Calculated properties

Formula; Space group; System; Functional; Cell volume per atom [Å³ per atom]; measured
La4Au3Ge; Pmm2; -; r2SCAN+SOC; 27.7; -
MnCoPd2Ni2; P2/m; -; GGA-PBEsol; 12.3; -
HfGeO4; I-4m2; -; HSE06; 12.2; HfGeO4 (I41/a): volume 10.34 Å³/atom (diffraction)
Cd4Hg2SeTe5; Cm; at 1 GPa; Stillinger-Weber (force field); 32.1; -
Cs3Na3As2; P3m1; -; HSE06; 39.8; -
Tl3Bi3Te5Se; Cm; -; HISS; 34.7; -
AgCu2Cl4; P-42m; at p = 4 GPa; r²SCAN; 20.7; -
NiCo6Ag; P4/mmm; at p = 3 GPa; EAM (force field); 11.8; -
Ti6Ge2Si; P-62m; -; PET-MAD-S 1.6 (machine-learned potential); 16.1; -
Hf3Ta2AlC2; P3m1; -; GGA-PBEsol; 15.8; -
SnCdSe2; P3m1; -; GGA-PBEsol; 31.7; -
La3AlO6; R-3; at p = 9 GPa; CHGNet 0.3.0 (machine-learned potential); 13.5; -
InGaP2; P3m1; biaxial ε_∥ = +1.5%, (0001) plane; r²SCAN; 23.5; -
MnNi7; P-6m2; -; r²SCAN; 10.9; -
HfFeIr2; P4/mmm; -; GGA-PBEsol; 14.5; -
B1 InAs; -; -; r²SCAN; 22.9; InAs (F-43m): volume 27.79 Å³/atom (diffraction)